We ran r2SCAN+rVV10 on CoFeTa2SiSb(1 0 1) (Pmn21) (nonmagnetic calculation) (remark: may be polar) and found that its surface energy is 2.61 J m⁻².
We ran r2SCAN on Re3TcGa2Al2Si4 (P4mm) and found that its shear modulus G is 173 GPa and its Young modulus is 411 GPa.
When Sc2Cu2SrBa2O5Se2 (Cmmm) is calculated with r2SCAN, the calculated smallest direct gap is 2.04 eV.
We ran r2SCAN on ZnSiP2 (P-4m2) and found that its magnetization M is 0.00 μ_B/atom.
When KGe3As3 (C2/m) is calculated with r2SCAN+rVV10, the ΔH_f is -0.23 eV per atom.
When Bi4Ti3O12 (I-43d) is calculated with r2SCAN, the mean specific surface energy of the Wulff polyhedron is 0.75 J m⁻², the flatness of the crystal's equilibrium form is 1, the elongation of the Wulff shape is 1 and the formation energy of a 5 nm nanoparticle is -2.155 eV per atom.
When intermetallic Sc4Hf3ZrFe16(0 0 1) (Cmm2) is calculated with r2SCAN, the surface energy is 2.28 J m⁻².
When ZrSn3O8 (zirconium tin oxide) (P-421m) is calculated with r2SCAN, the volume per atom is 12.3 A^3/atom.
We ran r2SCAN on the (010) surface of Sr5NiPd2Zn2 (Cmc21) (no spin) and found that its WF is 2.22 eV.
Measurements on InPO4 (Cmcm) find a density of 4.9 g/cm³ (orthorhombic, 298 K). When CrVO4-type InPO4 is calculated with r2SCAN, the ρ is 4.78 g cm⁻³, the energy above the convex hull of competing phases is -60 meV atom⁻¹ and the cohesive energy of the solid is 5.11 eV per atom.
We ran r2SCAN on La2C3N6 (C2/m) and found that its volume per atom is 15.0 A^3/atom.
When Zr7Mo5C12 (zirconium molybdenum carbide) (P-62m) is calculated with r2SCAN, the magnetization M is 0.00 μ_B/atom.
We ran r2SCAN on the (01-1) surface of Ni7IrAs7TeSe8 (P1) (no spin) and found that its surface energy is 0.47 J m⁻².
When CuIn3Se5 (P21) is calculated with r2SCAN+rVV10, the magnetization M is 0.00 μ_B/atom.
We ran r2SCAN+U on MnZnTeO6 (P-31c) and found that its ΔH_f is -1.53 eV per atom.
When a neutral Zn vacancy defect in Al4ZnAs4Te (I-4) is calculated with r2SCAN, the net moment change per monovacancy (ΔM_vac) is 1.77 Bohr magnetons.
When LiTa5O13 (lithium tantalum oxide) (Pc) is calculated with r2SCAN, the ρ is 8.37 g cm⁻³, the energy above the convex hull of competing phases is 17 meV atom⁻¹ and the cohesive energy of the solid is 7.16 eV per atom.
When NiGaGe (nickel gallium germanide) (R-3m) is calculated with r2SCAN, the ΔH_f is -0.26 eV per atom.
We ran r2SCAN on the (101) surface of Ho16Ga31Sb (Cm) (remark: on the Ga3Sb side of (101), next to Ho) and found that its r2SCAN E_act for surface dissociation of H2 (gas-phase initial state) is 0.07 eV, its E_a(H2* dissociation, r2SCAN) is 0.31 eV and its E_TS(H2 dissociation, r²SCAN) is 0.07 eV.
When Cs6KBi3F20 (Fmm2) is calculated with r2SCAN+rVV10, the volume per atom is 22.1 A^3/atom.
When the (0 1 1) surface of Mg2RhBeB5 (magnesium rhodium beryllium boride) (Pbam) is calculated with r2SCAN, the surface energy is 1.80 J m⁻².
When a neutral N vacancy defect in Ni3InN (nickel indium nitride) (Pm-3m) is calculated with r2SCAN, the net moment change per monovacancy (ΔM_vac) is 0.00 Bohr magnetons.
When MnTiN2 (manganese titanium nitride) (P4/mmm) is calculated with r2SCAN, the highest magnetic moment on any atom is 3.47 Bohr magnetons, the J_s is 0.00 T, the Fermi-level spin polarization magnitude is 0.00 % and the energy of the lowest non-ferromagnetic order relative to the ferromagnetic state is -98 meV per magnetic atom.
We ran r2SCAN on Ti3Au4C2 (titanium gold carbide) (P-3m1) and found that its magnetization M is 0.00 μ_B/atom.
When intermetallic Zr3WRe5(20-25) (R-3) is calculated with r2SCAN, the surface energy is 3.09 J m⁻².
We ran r2SCAN on Ba3TiSnS7 (P63) and found that its magnetization M is 0.00 μ_B/atom.
When Cs2S2 (cesium sulfide) (Immm) is calculated with r2SCAN+rVV10, the ΔH_f is -1.15 eV per atom.
As measured, Cu2TiAl (Fm-3m) has a volume of 13.66 Å³/atom (diffraction). When intermetallic Cu2TiAl (Fm-3m) is calculated with r2SCAN, the volume per atom is 13.4 A^3/atom.
We ran r2SCAN+rVV10 on Na3KGe12P12 (P4/m) and found that its volume per atom is 22.4 A^3/atom.
When Zr8Si7Te9 (P-4m2) is calculated with r2SCAN+rVV10, the shear modulus G is 40 GPa and the Young modulus is 96 GPa.
When the (210) surface of V6GeSi (Pm-3) is calculated with r2SCAN, the WF is 4.35 eV.
We ran r2SCAN on intermetallic VCr2(2 1 3) (I4/mmm) and found that its WF is 3.95 eV.